Computed values

* AlSb in F-43m: HSE06 theoretical min. direct gap 2.31 eV [expt.: smallest direct gap = 2.22 eV (300 K)]
* CuNi2O4 in I41/amd: HSE06 theoretical min. direct gap 1.98 eV, density 6.00 g/cm3, energy relative to competing phases 108 meV/atom
* YBi2O4Cl in P4/mmm: HSE06 theoretical min. direct gap 2.79 eV, theoretical SOC-corrected band gap 2.20 eV [expt.: band gap = 2.5 eV (powder, diffuse reflectance)]
* monazite-type CaSeO$_{4}$: HSE06 theoretical min. direct gap 5.85 eV
* Sr$_{4}$Al$_{6}$O$_{12}$Te in I-43m, cubic: HSE06 theoretical min. direct gap 3.76 eV, theoretical SOC-corrected band gap 3.56 eV
* Ga$_{2}$SiTe in I-42d, tetragonal: HSE06 theoretical min. direct gap 1.59 eV, theoretical SOC-corrected band gap 1.27 eV, density 4.71 g/cm3, energy relative to competing phases 28 meV/atom
* Sr(NO$_{3}$)$_{2}$ in Pa-3, cubic: HSE06 theoretical min. direct gap 5.98 eV, theoretical SOC-corrected band gap 5.97 eV, density 2.91 g/cm3, energy relative to competing phases -381 meV/atom [expt.: density = 2.986 g/cm³]
* In$_{2}$MoO$_{6}$ in P4$_{2}$/mnm, tetragonal: HSE06 theoretical min. direct gap 2.40 eV, density 6.37 g/cm3
* Sb$_{2}$Te$_{2}$S in Pnma, orthorhombic: HSE06 theoretical min. direct gap 0.89 eV
* MgZnS$_{2}$ in P-4m2, tetragonal: HSE06 theoretical min. direct gap 3.82 eV
* Ca$_{6}$SnO$_{8}$ in Fm-3m, cubic: HSE06 theoretical min. direct gap 4.92 eV, theoretical SOC-corrected band gap 4.90 eV
* KGeAs in P6$_{3}$mc, hexagonal: r2SCAN theoretical min. direct gap 0.65 eV, theoretical SOC-corrected band gap 0.57 eV
* perovskite KMgF$_{3}$ in Pm-3m, cubic: HSE06 theoretical min. direct gap 10.02 eV
* Ti3GeO8 in C222: HSE06 theoretical min. direct gap 4.07 eV, density 4.29 g/cm3, energy relative to competing phases 27 meV/atom
* arsenopyrite-type RuSbTe: HSE06 theoretical min. direct gap 1.56 eV, theoretical SOC-corrected band gap 1.43 eV [expt.: band gap = 0.5 eV (thermal gap, from data above 500 K, resistivity vs temperature)]
* Cu$_{2}$ZnSiSe$_{4}$ in Pmn2$_{1}$, orthorhombic: HSE06 theoretical min. direct gap 1.69 eV, theoretical SOC-corrected band gap 1.65 eV [expt.: smallest direct gap = 2.35 eV (wurtz-stannite, 300 K), band gap = 2.2 eV (wurtz-stannite, indirect, E parallel to c, extrapolated to 0 K)]
* Zn$_{3}$V$_{2}$O$_{8}$ in Cmce, orthorhombic: HSE06 theoretical min. direct gap 4.40 eV [expt.: band gap = 2.96 eV (powder, UV-vis absorption edge with integrating sphere)]
* Ge$_{2}$SiS$_{6}$ in Ibam, orthorhombic: HSE06 theoretical min. direct gap 2.95 eV, theoretical SOC-corrected band gap 2.75 eV
* Ga$_{5}$As$_{3}$Te$_{3}$ in Pmm2, orthorhombic: HSE06 theoretical min. direct gap 0.36 eV
* double perovskite Ba$_{2}$InNbO$_{6}$: HSE06 theoretical min. direct gap 5.21 eV
* KGdPdO$_{3}$ in C2/m, monoclinic: HSE06 theoretical min. direct gap 3.03 eV
* InGeS3 in P-31m: HSE06 theoretical min. direct gap 2.64 eV, theoretical SOC-corrected band gap 2.02 eV
* Cd$_{5}$ZnO$_{6}$ in C2/m, monoclinic: r2SCANh theoretical min. direct gap 0.99 eV, density 8.09 g/cm3, energy relative to competing phases 44 meV/atom
* Ca$_{3}$C$_{3}$Br$_{2}$ in Cmcm, orthorhombic: HSE06 theoretical min. direct gap 2.06 eV, theoretical SOC-corrected band gap 1.97 eV